Co5Al3 in Cmmm; v2-sregTM; net spin moment: 0.66 μ_B/atom
Fe6SnGe in P4/mmm; PBEsol; net spin moment: 1.58 μ_B/atom
MoRuIrO6 in P-3m1, at 4 GPa; PBEsol; net spin moment: 0.20 μ_B/atom
WIr2Co in I4/mmm, spins parallel; MS1; net spin moment: 0.49 μ_B/atom
NiC2O4 in P21/c; WC; net spin moment: 0.00 μ_B/atom
L11 PtCo in R-3m; LDA+SOC; net spin moment: 1.01 μ_B/atom; vs measured: PtCo (P4/mmm): saturation moment per atom = 1.2 μB (magnetization)
VFe3 in Pm-3n; LAK (remark: doubtful); net spin moment: 1.40 μ_B/atom
UPb in Pm-3m; HSE03; net spin moment: 1.85 μ_B/atom
FeCo3Pd in P1, P1 order; PBEsol; net spin moment: 1.58 μ_B/atom
Rb2PuO2Cl4 in C2/m, +2.4% biaxial strain in the (001) plane; PBEsol; net spin moment: 0.22 μ_B/atom
NaLi2MoO4 in P-42_1m; LAK; net spin moment: 0.12 μ_B/atom
Fe5Ni6Al in Immm; BEEF-vdW; net spin moment: 1.30 μ_B/atom